Ag$_4$Se$_2$SnTe (R$\bar{3}$m) | r2SCAN+rVV10 | volume: 24 Å³ per atom
LiUCu2P2 (P-3m1) | PBE | volume: 15 Å³ per atom
CsCl-type table salt | r2SCAN | volume: 21 Å³ per atom [measured: NaCl (Fm-3m): volume 22.19 Å³/atom (diffraction)]
Ba$_5$PbPd$_2$ (I4/mcm) | r2SCAN | volume: 38 Å³ per atom
BeF$_4$Mg (I$\bar{4}$) | HSE06 | volume: 19 Å³ per atom
H$_5$MnRb$_3$ (I4/mcm) | r2SCAN | volume: 21 Å³ per atom
KN$_2$V (I$\bar{4}$2d) | r2SCAN | volume: 16 Å³ per atom
Co$_2$Cs$_2$PtSe$_4$ (Fmmm) | r2SCAN+rVV10 | volume: 27 Å³ per atom
Fe$_2$MnSe$_4$ (I222) | r2SCAN | volume: 25 Å³ per atom
As$_4$Cs$_2$SnZn$_3$ (Ibam) | r2SCAN+rVV10 | volume: 27 Å³ per atom
As$_4$Ca$_2$Fe$_3$Ni (Ibam) | r2SCAN | volume: 18 Å³ per atom
NiSi$_2$Th (Cmcm) | r2SCAN | volume: 17 Å³ per atom